First-principles data

| Crystal | Space group | Case | Method | Remark | Calculated energy gap [eV] | experiment |
|---|---|---|---|---|---|---|
| Sr2Cu2HfSe5 | C2/m | - | GGA-PBEsol | - | 0.00 | - |
| NaVS2 | R3m | +1% uniaxial strain along [11-20] | LDA | not the ground state | 0.00 | - |
| C₄H₂₀Cl₆Ir₂O₆ | P1̄ | at a pressure of 2 GPa | DD-RSH-CAM | - | 6.05 | - |
| C₄H₄GaI₃N₂ | P1̄ | (010)-plane biaxial strain: -2.4% | HSE06+D3(BJ) | - | 3.26 | - |
| Mo₁₅Sn₂Se₁₉ | R3̄c | (0001)-plane biaxial strain: -3% | CAM-B3LYP | - | 2.42 | - |
| ordered MnGa₀.₂₅Al₀.₇₅ | Pmmm | alternating spin-up and spin-down (010) planes | MVS | - | 0.00 | - |
| InGaZnO₄ | R3m | (112̄0)-plane biaxial strain: -3% | DSH | - | 4.27 | unstrained InGaZnO4 (R-3m): band gap 3.27 eV (powder, optical gap) |
| ordered Mg₀.₅Zn₀.₃₇₅Cd₀.₁₂₅Se | C2 | uniaxially strained by +3% along [001] | r2SCAN0 | - | 3.76 | - |